We ran HSE on CuGaO$_4$Sn$_2$ [C2/m, monoclinic] (uniaxial strain ε = +3% along [001]) and found that its theoretical energy band gap is 2.10 eV.
We ran r²SCAN on full-Heusler MnRh$_2$Sn and found that its average volume per atom is 15.3 Å3/atom. When it is measured, the volume is 15.20 Å³/atom (diffraction).
We ran DD-RSH-CAM on Cs$_2$Mg$_2$SnTe$_4$ [C2/m, monoclinic] and found that its theoretical energy band gap is 2.08 eV.
When As$_2$SSc$_3$ [Immm, orthorhombic] (-3% (100) biaxial strain, out-of-plane dimension fixed) is calculated with HSE, the theoretical energy band gap is 0.00 eV.
When Ga2PSb [R3m] is calculated with HSE, the theoretical energy band gap is 0.29 eV.
We ran r²SCAN on AgKTe [P6$_3$/mmc, hexagonal] and found that its theoretical energy band gap is 0.93 eV.
We ran PET-MAD-S 1.6+D3(BJ) (machine-learned potential) on ordered Ga$_{0.8}$Al$_{0.2}$Sb [R3m, rhombohedral] and found that its Hill shear modulus is 28.13 GPa, its Hill Young's modulus E$_H$ is 71.41 GPa, its elastic stiffness constant C$_{11}$ is 94.70 GPa, its elastic stiffness constant C$_{12}$ is 32.70 GPa, its elastic stiffness constant C$_{13}$ is 27.09 GPa and its elastic stiffness constant C$_{33}$ is 101.4 GPa.
We ran BLYP on BiF$_2$SbSr$_2$Zn$_2$ [P4mm, tetragonal] and found that its E$_f$ is -1.86 eV atom⁻¹.
When Nb2WZn [P4/mmm] is calculated with PET-OMat-S (machine-learned potential), the Hill shear modulus is 68.71 GPa, the Hill Young's modulus E$_H$ is 181.9 GPa, the elastic stiffness constant C$_{11}$ is 277.6 GPa, the elastic stiffness constant C$_{12}$ is 141.4 GPa, the elastic stiffness constant C$_{13}$ is 124.0 GPa and the elastic stiffness constant C$_{33}$ is 224.3 GPa.
We ran r²SCAN on fluorite-type NiSi$_2$ (+1.2% biaxial strain parallel to (111)) and found that its softest optical mode frequency at q = 0 (negative if unstable) is 301.2 cm^-1, its phonon-induced electrical resistivity parallel to the basal plane at 300 K is 11.16 μΩ cm, its 300 K lattice-scattering resistivity along c is 11.70 μΩ cm, its electron-phonon coupling strength λ is 0.265 and its conduction-electron mean free path at 300 K is 13.91 nm. In experiments on unstrained NiSi2 (Fm-3m), the resistivity is 50 μΩ cm (295 K) and the resistivity is 50 μΩ cm (approximate value, silicide formed at 750 C).
When ordered In$_{0.2}$Al$_{0.8}$Sb$_{0.8}$As$_{0.2}$ [Cm, monoclinic] is calculated with PET-MAD-S 1.6+D3(BJ) (machine-learned potential), the average volume per atom is 28.5 Å3/atom.
We ran PET-MAD-S 1.6 (machine-learned potential) on ordered In$_2$As$_{0.5}$P$_{0.5}$Bi [I$\bar{4}$, tetragonal] (-0.75% biaxial strain parallel to (001)) and found that its average volume per atom is 31.9 Å3/atom.
We ran HSEsol on FePdPtTa [I$\bar{4}$m2, tetragonal] (+2% biaxial strain parallel to (001)) and found that its theoretical energy band gap is 0.00 eV.
We ran GGA-PBEsol on Br$_2$CaHg [R$\bar{3}$m, rhombohedral] and found that its Debye characteristic temperature from elastic data is 98.64 K.
We ran MACE-MPA-0 (machine-learned potential) on Ag$_2$CTi$_2$ [R$\bar{3}$m, rhombohedral] and found that its E$_f$ is -0.42 eV atom⁻¹.
We ran GGA-PBEsol on BeSiP2 [Pna21] and found that its average volume per atom is 16.5 Å3/atom.
We ran r²SCAN on B$_2$NP [I$\bar{4}$2d, tetragonal] (uniaxial strain ε = -1% along [100]) (remark: without LO-TO splitting) and found that its highest phonon wavenumber at q = 0 (without LO–TO splitting) is 940 cm^-1.
We ran GGA-PBEsol on antifluorite Mg$_2$Si (+2% biaxial strain parallel to (111)) and found that its E$_{strain}$ is 6.650 meV atom⁻¹ and its mean in-plane stress (negative in compression) is 2.443 GPa.
When LuAlB2O6 [R-3] is calculated with HSE06+BSE (remark: doubtful), the exciton binding energy (lowest direct state) is 2.481 eV, the lowest bright exciton energy is 5.564 eV and the refractive index at λ = 589 nm from the Bethe–Salpeter equation is 1.875.
We ran TASK on Cs2AgBiBr6 [Fm-3m] and found that its hole conductivity effective mass (directional harmonic mean) is 0.395 m_e.
We ran HSE on LuCoIn5 [P4/mmm] and found that its theoretical energy band gap is 0.00 eV.
We ran r2SCAN+D3(BJ) on wolframite-type MgMoO$_4$ (at 2 GPa) and found that its static k value is 14.0. When MgMoO4 (C2/m) at ambient pressure is measured, the static permittivity is 7.07 (ceramic, at microwave frequency).
When Sr3NF3 [Pm-3m] is calculated with PET-MAD-S 1.6 (machine-learned potential), the Hill shear modulus is 42.67 GPa, the Hill Young's modulus E$_H$ is 105.2 GPa, the elastic stiffness constant C$_{11}$ is 142.8 GPa, the elastic stiffness constant C$_{12}$ is 26.97 GPa, the elastic stiffness constant C$_{44}$ is 34.71 GPa and the Poisson's ratio (Hill) is 0.233.
We ran rev-vdW-DF2 on GaPSeSi [P3m1, trigonal] and found that its softest optical mode frequency at q = 0 (negative if unstable) is 78.48 cm^-1.